compound; space group; case; functional; remark; result; measured
tetragonal PtSiTi; I-4m2; neutral platinum on the titanium site, biaxial ε_∥ = -0.8%, (001) plane in the ordered lattice's basis, cell size 24 atoms; GGA-PBE; doubtful: the moment doesn't fit the electron count, so bands are partly filled on this k-mesh; "net spin moment of the cell 1.028 μB; largest spin moment on one atom 0.224 μB"; -
rhombohedral AgNa3O12Sb2Ta2; R3; -; GGA-PBEsol; -; hole mass (harmonic mean over directions) 2.198 m_e; -
rhombohedral ordered Mg0.8Cd0.2O; R-3m; -; GGA-PBE; -; "lattice constant a 3.069 Å; lattice constant c 38.19 Å"; -
monoclinic ordered In0.75Ga0.25P0.125As0.875; Pm; neutral arsenic on the indium site (site 4 of 6), vs. pure elements, 32 atoms/cell; r²SCAN; -; defect formation energy 2.15 eV; -
IrO2; -; neutral O vacancy in a sheet, 36-atom cell; HSE; -; calculated gap between filled and empty levels 0.000 eV; -
tetragonal ordered Hf0.5Zr0.5O2; P-4m2; -; HSE06@PBE; -; "calculated widest gap near the Fermi level 6.296 eV; calculated gap between filled and empty levels 6.296 eV"; -
rhombohedral InN5Sc2Y2; R3m; -; GGA-PBE; -; "lattice constant a 3.348 Å; lattice constant c 40.47 Å"; -
zinc-blende CHf; -; -; HSE03; -; "calculated widest gap near the Fermi level 0.787 eV; calculated gap between filled and empty levels 0.787 eV"; -
rhombohedral CN3Ti2Zr2; R3m; neutral vacant nitrogen site (site 2 of 3), 32 atoms per supercell; r²SCAN; -; "mean outward shift of the defect site's first shell of neighbours 0.063 Å; largest shift of a host atom 0.096 Å"; -
monoclinic ordered AlP0.25As0.5Sb0.25; Pm; germanium-for-antimony substitution, sublattice concentration 1/4; GGA-PBEsol; -; "lattice constant a 6.668 Å; lattice constant b 3.966 Å; lattice constant c 7.066 Å; mean distance from the doped site to its 4 nearest neighbours 2.466 Å; change in volume per atom -1.395 %"; -
rhombohedral GeSSb2Te3; R3m; nanosheet, 2-layer slab; rev-vdW-DF2; -; "mean distance to the nearest neighbour 2.892 Å; height between the outermost atoms 23.98 Å; mean spacing of the layers 13.42 Å"; -
tetragonal Mo2O12TeW; I4mm; -; HSE06@PBE; -; calculated band gap 2.72 eV; -
cubic FeGeO6PbTa; F-43m; -; GGA-PBEsol; -; "density of states within about 0.4 eV of the Fermi level 0.289 states/eV per atom; spin polarisation near the Fermi level -10.22 %; largest spin moment on one atom 3.553 μB"; -
trigonal CoNi2Si6; P-3m1; -; GGA-PBEsol; -; volume 12.7 Å³ per atom; -
B2 ScRu; Pm-3m; (110) surface, 18.2 Å film; DFT-LDA; -; density of states within about 0.2 eV of the Fermi level 0.978 states/eV per atom; -
tetragonal CNTi2 (110) surface; P4/mmm; d_slab = 10.6 Å; GGA-PBE; -; density of states within about 0.2 eV of the Fermi level 0.306 states/eV per atom; -
rhombohedral ordered Sn0.25Si0.25Ge0.5 (11-20) surface; R3m; H-terminated 4.1 Å slab; optB88-vdW; -; electron affinity 2.88 eV; -
orthorhombic Al5LiO8; Pmna; -; GGA-PBEsol; -; volume 8.9 Å³ per atom; -
K; -; (0001)-cut slab, thickness: approx. 8 Å; PBE+SOC; -; density of states within about 0.2 eV of the Fermi level 0.768 states/eV per atom; -
HfTaC2; P-4m2; -; GGA-PBEsol; -; bulk modulus 203 GPa; -
L10 NiPd; -; -; MACE-MPA-0 (machine-learned potential); without LO-TO splitting; top optical phonon 224 cm⁻¹; -
hexagonal ordered Hf0.5Zr0.5N; P-6m2; scandium-for-zirconium substitution, sublattice concentration 1/9; SevenNet-0 (machine-learned potential); -; substitution energy -0.66 eV; -
orthorhombic Al2N4ScY; Pmmm; -; DFT-LDA; doubtful: the cell and its end members may not have kept one structure; energy of mixing from YSc3N4 and YAl3N4 in the Pmmm structure 150.3 meV/atom; -
α-OSn; P4/nmm; -; PBE+D3; -; volume 18.6 Å³ per atom; volume 18.13 Å³/atom (296 K, diffraction)
HfTi2N3; Immm; (001) surface, 13.7 Å film; GGA-PBEsol; -; surface energy 2.95 J/m²; -
AlCV2 MAX phase; P6_3/mmc; boron-for-carbon substitution, sublattice concentration 1/8; DFT-LDA; doubtful: it includes the strain energy of another functional's geometry; substitution energy 0.78 eV; -
trigonal CrMo3N4; P-3m1; -; GGA-PBE; doubtful; "lattice constant a 2.838 Å; lattice constant c 11.06 Å"; -
monoclinic ordered Hf0.4Zr0.6S2; C2/m; -; PET-OMAD-S+D3(BJ) (machine-learned potential); without LO-TO splitting; top optical phonon 340 cm⁻¹; -
t-O2Zr (100) surface; -; d_slab = 7.2 Å; PBE0@PBE; -; calculated smallest direct gap 6.142 eV; O2Zr (tetragonal, P42/nmc): smallest direct gap 5.87 eV (film, nanostructure, 5 nm layers in Al2O3 nanolaminate, Al2O3 absorption subtracted, optical transmission and reflection)
rhombohedral SnTe; R-3m; nanosheet, 3-layer slab; HSEsol; -; calculated band gap 0.15 eV; SnTe (ferroelectric distorted rock salt, 1 unit cell thick, Fm-3m): band gap 1.5 eV (few layers, film, 0.63 nm, (001) face, 4.7 K, scanning tunneling spectroscopy)
wurtzite CdO (11-20) surface; P6_3mc; d_slab = 5.5 Å; HSE03; -; calculated band gap 1.85 eV; bulk CdO (rock-salt, Fm-3m): band gap 0.8 eV (298 K, indirect)
phase V Na2O4S; -; -; MACE-MPA-0 (machine-learned potential); -; volume 13.3 Å³ per atom; volume 12.67 Å³/atom (diffraction)